- ordered Zr$_{0.5}$Hf$_{0.5}$N (No. 123): PBEsol density 10.69 g/cm³, mean distance to the nearest neighbour 2.260 Å, lattice constant a 3.199 Å, lattice constant c 4.520 Å, mean distance from the Hf site to its 6 nearest neighbours 2.261 Å
- TaZrS4 (P2/m): r2SCAN+D3(BJ) density 5.323 g/cm³, mean distance to the nearest neighbour 2.484 Å, lattice constant a 5.873 Å, lattice constant b 3.492 Å, lattice constant c 6.091 Å, β of the conventional cell 90.38 °
- ordered Sc$_{0.6}$Ga$_{0.4}$N (No. 139): PBE density 5.260 g/cm³, mean distance to the nearest neighbour 2.110 Å, lattice constant a 3.168 Å, lattice constant c 21.66 Å, mean distance from the Ga site to its 6 nearest neighbours 2.184 Å
- ordered In$_{0.25}$Ga$_{0.25}$Al$_{0.5}$Sb (No. 1), P1 order with 54% unlike pairs: PBEsol density 4.954 g/cm³, mean distance to the nearest neighbour 2.676 Å, lattice constant a 7.643 Å, lattice constant b 8.822 Å, lattice constant c 8.823 Å
- NaGaSeTe (R3m): PBE+D3(BJ) density 4.571 g/cm³, mean distance to the nearest neighbour 2.748 Å, lattice constant a 3.658 Å, lattice constant c 28.15 Å, mean distance from the Na site to its 4 nearest neighbours 3.073 Å
- CoCuAl$_2$ (No. 123): PBEsol density 6.076 g/cm³, mean distance to the nearest neighbour 2.477 Å, lattice constant a 2.841 Å, lattice constant c 5.975 Å, mean distance from the Co site to its 8 nearest neighbours 2.450 Å
- SnSi2 (I-4m2): PBEsol density 3.963 g/cm³, mean distance to the nearest neighbour 2.487 Å, lattice constant a 4.095 Å, lattice constant c 17.48 Å, mean distance from the Sn site to its 4 nearest neighbours 2.567 Å
- SnHfS$_2$Te$_2$ (No. 6): PBE+D3(BJ) density 6.328 g/cm³, mean distance to the nearest neighbour 2.657 Å, lattice constant a 6.359 Å, lattice constant b 3.737 Å, lattice constant c 6.810 Å, β of the conventional cell 91.27 °
- KBa$_4$P$_3$O (No. 140): PBE density 4.295 g/cm³, mean distance to the nearest neighbour 2.677 Å, lattice constant a 8.262 Å, lattice constant c 15.80 Å, mean distance from the P site to its first shell of neighbours 3.545 Å
- GdPt$_2$Si$_2$ (No. 139): PBEsol density 11.85 g/cm³, mean distance to the nearest neighbour 2.540 Å, lattice constant a 4.131 Å, lattice constant c 9.919 Å, mean distance from the Gd site to its 16 nearest neighbours 3.186 Å
- LiPSe2 (Cm): LDA density 4.363 g/cm³, mean distance to the nearest neighbour 2.349 Å, lattice constant a 5.262 Å, lattice constant b 5.185 Å, lattice constant c 5.475 Å, β of the conventional cell 93.50 °
- YNi$_2$P$_2$ (No. 139): PBEsol density 6.530 g/cm³, mean distance to the nearest neighbour 2.386 Å, lattice constant a 3.829 Å, lattice constant c 9.305 Å, mean distance from the Y site to its 16 nearest neighbours 2.977 Å [observed: a = 3.859, c = 9.332 Å (powder)]
- β-CuBr (No. 186): r2SCAN density 5.265 g/cm³, mean distance to the nearest neighbour 2.440 Å, lattice constant a 3.985 Å, lattice constant c 6.580 Å, mean distance from the Br site to its 4 nearest neighbours 2.449 Å [observed: a = 4.06, c = 6.66 Å (wurtzite, listed as 300 K, but phase stable only at 658-743 K); CuBr (F-43m): density = 5.1 g/cm³]
- PbSi (No. 216): PBE density 6.293 g/cm³, mean distance to the nearest neighbour 2.722 Å, lattice constant a 6.286 Å, shortest distance from Pb to another atom 2.722 Å
- Fe$_3$SSe$_2$ (No. 194): PBE (remark: doubtful) density 5.604 g/cm³, mean distance to the nearest neighbour 2.161 Å, lattice constant a 3.653 Å, lattice constant c 18.34 Å, mean distance from the Fe site to its first shell of neighbours 2.203 Å
- BaZrNi$_{10}$ (No. 191): PBE density 8.060 g/cm³, mean distance to the nearest neighbour 2.492 Å, lattice constant a 4.918 Å, lattice constant c 8.021 Å, mean distance from the Ba site to its 18 nearest neighbours 3.091 Å